Computed values

## InGa5P3As3 (P31m)
PET-OMat-S (machine-learned potential) results
shear modulus (Hill average): 37.94 GPa
Young's modulus (Hill average): 94.64 GPa
highest zone-centre vibration of the computed cell: 329.5 cm⁻¹
energy of mixing from In2PAs and Ga2PAs in the P3m1 structure: 14.66 meV/atom
Poisson's ratio (Hill average): 0.247
Vickers hardness (empirical estimate): 5.730 GPa

## Hg2 S1 Te1 (P-4m2, tetragonal)
PET-OMat-S (machine-learned potential) results
shear modulus (Hill average): 12.97 GPa
Young's modulus (Hill average): 35.21 GPa
energy of mixing from HgTe and HgS in the F-43m structure: 23.95 meV/atom
Poisson's ratio (Hill average): 0.357
longitudinal speed of sound in a polycrystal: 2.822 km/s
transverse speed of sound in a polycrystal: 1.331 km/s

## Co2 Ni3 (Immm, orthorhombic)
PET-OMat-S (machine-learned potential) results
shear modulus (Hill average): 96.93 GPa
Young's modulus (Hill average): 247.7 GPa
Poisson's ratio (Hill average): 0.278
longitudinal speed of sound in a polycrystal: 5.896 km/s
transverse speed of sound in a polycrystal: 3.271 km/s
elastic Debye temperature: 491.1 K
experiment: Co0.4Ni0.6 (alloy, Fm-3m): Young's modulus = 199.07 GPa (film, electrodeposited)

## Mg1 Se2 Zn1 (R3m, rhombohedral)
PET-OMAD-S+D3(BJ) (machine-learned potential) results
shear modulus (Hill average): 18.38 GPa
Young's modulus (Hill average): 49.80 GPa
elastic constant C11: 87.57 GPa
elastic constant C12: 44.20 GPa
elastic constant C13: 38.85 GPa
elastic constant C33: 97.08 GPa

## MgMn2Ir (Ama2)
MACE-MPA-0 (machine-learned potential) results
remark: not the ground state
shear modulus (Hill average): 40.25 GPa
Young's modulus (Hill average): 106.5 GPa
Poisson's ratio (Hill average): 0.323
longitudinal speed of sound in a polycrystal: 4.080 km/s
transverse speed of sound in a polycrystal: 2.085 km/s
elastic Debye temperature: 284.3 K

## diamond cubic Si (Fd-3m, cubic)
r²SCAN results
shear modulus (Hill average): 69.18 GPa
Young's modulus (Hill average): 167.8 GPa
elastic constant C11: 168.4 GPa
elastic constant C12: 61.80 GPa
elastic constant C44: 82.39 GPa
Poisson's ratio (Hill average): 0.213
experiment: shear modulus = 66.2 GPa, Young's modulus = 160 GPa (roughly), C11 = 165.78 GPa (single crystal, 298 K), C12 = 64 GPa (cubic, single crystal, 298 K), C44 = 79.62 GPa (cubic, single crystal, 298 K), Poisson's ratio = 0.28 (298 K)

## Ge3 Si5 (Amm2, orthorhombic)
GFN1-xTB (tight binding) results
shear modulus (Hill average): 41.19 GPa
Young's modulus (Hill average): 105.4 GPa
Poisson's ratio (Hill average): 0.279
Vickers hardness (empirical estimate): 6.220 GPa
longitudinal speed of sound in a polycrystal: 6.421 km/s
transverse speed of sound in a polycrystal: 3.555 km/s

## Cd1 S4 Zn3 (P-43m, cubic)
Stillinger-Weber (force field) results
shear modulus (Hill average): 35.67 GPa
Young's modulus (Hill average): 93.94 GPa
energy of mixing from ZnS and CdS in the F-43m structure: 9.970 meV/atom
Poisson's ratio (Hill average): 0.317
longitudinal speed of sound in a polycrystal: 5.561 km/s
transverse speed of sound in a polycrystal: 2.880 km/s

## Cd1 Hg1 Se2 (P-4m2, tetragonal)
WC results
shear modulus (Hill average): 11.82 GPa
Young's modulus (Hill average): 33.04 GPa
energy of mixing from HgSe and CdSe in the F-43m structure: 5.093 meV/atom
Poisson's ratio (Hill average): 0.398
longitudinal speed of sound in a polycrystal: 3.207 km/s
transverse speed of sound in a polycrystal: 1.321 km/s

## Ga3 In1 Sb4 (P-43m, cubic)
SevenNet-l3i5 (machine-learned potential) results
shear modulus (Hill average): 16.38 GPa
Young's modulus (Hill average): 41.45 GPa
highest zone-centre vibration of the computed cell: 176.6 cm⁻¹
energy of mixing from InSb and GaSb in the F-43m structure: -0.447 meV/atom
Poisson's ratio (Hill average): 0.265
Vickers hardness (empirical estimate): 2.474 GPa

## Al2 As3 Ga4 P2 Sb1 (Cm, monoclinic)
PET-MAD-S 1.6 (machine-learned potential) results
shear modulus (Hill average): 40.76 GPa
Young's modulus (Hill average): 101.8 GPa
highest zone-centre vibration of the computed cell: 385.0 cm⁻¹
energy of mixing from Ga6P2As3Sb and Al6P2As3Sb in the Cm structure: 2.294 meV/atom
Poisson's ratio (Hill average): 0.249
Vickers hardness (empirical estimate): 6.155 GPa

## Au4 In4 Sb1 Sn3 (Pm, monoclinic)
MACE-MPA-0 (machine-learned potential) results
shear modulus (Hill average): 13.41 GPa
Young's modulus (Hill average): 37.48 GPa
highest zone-centre vibration of the computed cell: 130.3 cm⁻¹
energy of mixing from AuInSn and AuInSb in the Amm2 structure: -2.349 meV/atom
Poisson's ratio (Hill average): 0.397
longitudinal speed of sound in a polycrystal: 2.911 km/s

## CoPdNi (I4mm)
MACE-MPA-0 (machine-learned potential) results
shear modulus (Hill average): 87.68 GPa
Young's modulus (Hill average): 227.3 GPa
elastic constant C11: 313.7 GPa
elastic constant C12: 88.88 GPa
elastic constant C13: 152.0 GPa
elastic constant C33: 260.5 GPa

## Hf3 N5 Ti2 (Immm, orthorhombic)
PET-OMAD-S (machine-learned potential) results
shear modulus (Hill average): 156.9 GPa
Young's modulus (Hill average): 393.8 GPa
Poisson's ratio (Hill average): 0.255

## Sc2O2Se (I4/mmm)
GGA-PBE results
shear modulus (Hill average): 27.80 GPa
Young's modulus (Hill average): 76.13 GPa
elastic constant C11: 224.6 GPa
elastic constant C12: 58.51 GPa
elastic constant C13: 37.11 GPa
elastic constant C33: 171.4 GPa

## Cl6 Lu1 Y1 (C2, monoclinic)
PET-OMAD-S+D3(BJ) (machine-learned potential) results
shear modulus (Hill average): 7.26 GPa
Young's modulus (Hill average): 18.00 GPa
highest zone-centre vibration of the computed cell: 261.9 cm⁻¹

## Nb6CN2 (P312)
PET-MAD-S 1.6 (machine-learned potential) results
shear modulus (Hill average): 81.73 GPa
Young's modulus (Hill average): 217.8 GPa
highest zone-centre vibration of the computed cell: 577.2 cm⁻¹
energy of mixing from Nb2N and Nb2C in the P-31m structure: -16.41 meV/atom
Poisson's ratio (Hill average): 0.332
longitudinal speed of sound in a polycrystal: 6.362 km/s

## rock salt YP (Fm-3m, cubic)
r²SCAN results
shear modulus (Hill average): 63.58 GPa
Young's modulus (Hill average): 154.2 GPa
elastic constant C11: 206.0 GPa
elastic constant C12: 30.95 GPa
elastic constant C44: 51.22 GPa
Poisson's ratio (Hill average): 0.212

## O2 Pb1 Sn1 Sr6 (Fm-3m, cubic)
MACE-MPA-0 (machine-learned potential) results
shear modulus (Hill average): 34.78 GPa
Young's modulus (Hill average): 83.29 GPa
highest zone-centre vibration of the computed cell: 283.8 cm⁻¹
energy of mixing from Sr3PbO and Sr3SnO in the Pm-3m structure: 1.618 meV/atom
Poisson's ratio (Hill average): 0.197
longitudinal speed of sound in a polycrystal: 4.175 km/s

## Ge1 Si4 Sn1 (P-1, triclinic)
PET-OMat-S (machine-learned potential) results
shear modulus (Hill average): 47.07 GPa
Young's modulus (Hill average): 115.6 GPa
highest zone-centre vibration of the computed cell: 487.9 cm⁻¹
energy of mixing from GeSi2 and SnSi2 in the C2/m structure: 2.318 meV/atom
Poisson's ratio (Hill average): 0.228
Vickers hardness (empirical estimate): 7.108 GPa

## S8 Sn3 Zr1 (R-3m, rhombohedral)
GGA-PBEsol results
shear modulus (Hill average): 24.41 GPa
Young's modulus (Hill average): 60.62 GPa
elastic constant C11: 77.94 GPa
elastic constant C12: 22.83 GPa

## K1 O1 S1 Y1 (P2/m, monoclinic)
MACE-MPA-0 (machine-learned potential) results
shear modulus (Hill average): 35.39 GPa
Young's modulus (Hill average): 86.18 GPa
highest zone-centre vibration of the computed cell: 435.5 cm⁻¹
Poisson's ratio (Hill average): 0.218
longitudinal speed of sound in a polycrystal: 5.490 km/s
transverse speed of sound in a polycrystal: 3.298 km/s

## N3 Si1 Y1 Zn1 (Cc, monoclinic)
PET-OMat-S (machine-learned potential) results
shear modulus (Hill average): 68.80 GPa
Young's modulus (Hill average): 179.2 GPa
Poisson's ratio (Hill average): 0.303
longitudinal speed of sound in a polycrystal: 7.030 km/s
transverse speed of sound in a polycrystal: 3.740 km/s
elastic Debye temperature: 534.3 K

## rock salt ZrC (Fm-3m, cubic)
PET-OMAD-S (machine-learned potential) results
shear modulus (Hill average): 141.1 GPa
Young's modulus (Hill average): 351.3 GPa
elastic constant C11: 493.0 GPa
elastic constant C12: 97.92 GPa
elastic constant C44: 112.3 GPa
experiment: shear modulus = 170 GPa (cubic, polycrystal, 293 K), Young's modulus = 407 GPa (single crystal), C11 = 472 GPa (cubic, single crystal, 298 K), C12 = 98.7 GPa (cubic, single crystal, 298 K), C44 = 160 GPa (roughly, at room temperature, from phonon dispersion curves)

## In4 Mg1 O8 Zn1 (F-43m, cubic)
SevenNet-0 (machine-learned potential) results
shear modulus (Hill average): 48.46 GPa
Young's modulus (Hill average): 129.4 GPa
highest zone-centre vibration of the computed cell: 560.3 cm⁻¹
energy of mixing from MgIn2O4 and ZnIn2O4 in the Fd-3m structure: -0.226 meV/atom
Poisson's ratio (Hill average): 0.335
longitudinal speed of sound in a polycrystal: 5.684 km/s

## Ir1 Ni1 Si2 (Pmc21, orthorhombic)
PET-OMat-S (machine-learned potential) results
shear modulus (Hill average): 82.32 GPa
Young's modulus (Hill average): 215.2 GPa
Poisson's ratio (Hill average): 0.307
longitudinal speed of sound in a polycrystal: 5.559 km/s
transverse speed of sound in a polycrystal: 2.932 km/s
elastic Debye temperature: 411.8 K

## C2 Mo1 Si1 (R3m, rhombohedral)
MACE-MPA-0 (machine-learned potential) results
shear modulus (Hill average): 83.46 GPa
Young's modulus (Hill average): 214.2 GPa
elastic constant C11: 291.0 GPa
elastic constant C12: 76.96 GPa
elastic constant C13: 113.1 GPa
elastic constant C33: 297.2 GPa

## Ge2 Hf1 Si2 Ti1 (F222, orthorhombic)
MACE-MPA-0 (machine-learned potential) results
shear modulus (Hill average): 89.10 GPa
Young's modulus (Hill average): 221.8 GPa

## luzonite-type InGa3N4
GGA-PBE results
shear modulus (Hill average): 84.74 GPa
Young's modulus (Hill average): 215.3 GPa
energy of mixing from InN and GaN in the F-43m structure: 41.89 meV/atom
Poisson's ratio (Hill average): 0.271
Vickers hardness (empirical estimate): 12.80 GPa
longitudinal speed of sound in a polycrystal: 6.601 km/s

## Pt2 Si4 Ti1 Zr1 (Pm, monoclinic)
PET-OMat-S (machine-learned potential) results
shear modulus (Hill average): 32.12 GPa
Young's modulus (Hill average): 89.67 GPa
Poisson's ratio (Hill average): 0.396

## As3 Ga4 In2 P3 (Cm, monoclinic)
PET-OMat-S (machine-learned potential) results
shear modulus (Hill average): 36.53 GPa
Young's modulus (Hill average): 91.43 GPa
highest zone-centre vibration of the computed cell: 331.9 cm⁻¹
energy of mixing from In2PAs and Ga2PAs in the P3m1 structure: 4.973 meV/atom
Poisson's ratio (Hill average): 0.251
Vickers hardness (empirical estimate): 5.517 GPa

## TlGaTe2 (I4/mcm)
r²SCAN results
shear modulus (Hill average): 13.59 GPa
Young's modulus (Hill average): 34.42 GPa
elastic constant C11: 36.01 GPa
elastic constant C12: 16.97 GPa
elastic constant C13: 13.42 GPa
elastic constant C33: 66.49 GPa